DFT results

Formula, Symmetry, experiment, Theory, Remark, Volume [Å³/atom]
GeO4Si, C222_1, -, PBEsol, -, 14.6
Mg2Y4Ni2CuAg, Amm2, -, LDA, -, 20.0
Mg6CdHgZn4O12, P1, -, LDA, doubtful: the cell isn't fully relaxed, 12.4
AsFeSb, Pmn2_1, -, SevenNet-l3i5 (machine-learned potential), -, 17.7
rock-salt lutetium monoselenide, Fm-3m, volume 21.67 Å³/atom (diffraction), PBE+D3, -, 22.0
indium oxide, Pbcn, In2O3 (R-3c): volume 12.61 Å³/atom (diffraction), r2SCAN, -, 12.3
Au2Ge, I4_1/amd, -, PBEsol, -, 19.1
antifluorite Li2Te, Fm-3m, volume 22.93 Å³/atom (diffraction), PET-MAD-S 1.6+D3(BJ) (machine-learned potential), -, 22.1
Cs2PbGeIBr5, I4mm, -, PET-OMat-S (machine-learned potential), -, 41.0
GeSi3, C2/m, -, PET-MAD-S 1.6 (machine-learned potential), -, 20.7
Ge2IrNiPd2, P2_1/m, -, SevenNet-0 (machine-learned potential), -, 14.9
Sr3CaAl6O13, R3m, -, rigid-ion Morse (force field), -, 15.7
rhombohedral barium titanate, -, volume 12.84 Å³/atom (diffraction), PBE, -, 13.5
CuIn2PS2, I-4m2, -, PET-OMat-S (machine-learned potential), -, 23.2
GeO8SnTi2, Immm, -, rigid-ion Morse (force field), -, 10.6
AlInSe3, R32, -, LDA, -, 22.5
Zn2SSe, Pmc21, -, SevenNet-0 (machine-learned potential), -, 21.9
Fe3Mn2, C2/m, -, MACE-MPA-0 (machine-learned potential), -, 11.1
zinc-blende cadmium oxide, -, CdO (Fm-3m): volume 12.94 Å³/atom (diffraction), SevenNet-0 (machine-learned potential), -, 17.1
scandium tantalate, I4_1/a, -, r2SCAN, -, 11.0
Ga3O6Ti, R3, -, MACE-MPA-0 (machine-learned potential), -, 10.3
galena (lead sulfide), -, "volume 25.91 Å³/atom (150 K, diffraction)", LDA, -, 25.1
tungsten disulfide, P6_3/mmc, volume 17.68 Å³/atom (diffraction), LDA, -, 17.1
FeB-type TiSi, Pnma, -, PBE, -, 14.9
CdSSeZn, R3m, -, PBEsol, -, 23.6
LiFeO2, I41/amd, -, PBEsol, -, 8.1
Cd2Bi2S4IBr, Cm, -, PBEsol, -, 25.2
HZO, Pban, -, PBE, -, 11.4
MgS3SeZn3, Pm, -, PBEsol, -, 20.8
BaHf2O6Sr, I-42m, -, SevenNet-0 (machine-learned potential), -, 14.4
Bi2GePbTe5, P1, -, PET-OMAD-S (machine-learned potential), -, 32.9
As2GaSc, P3m1, -, PBE, -, 26.5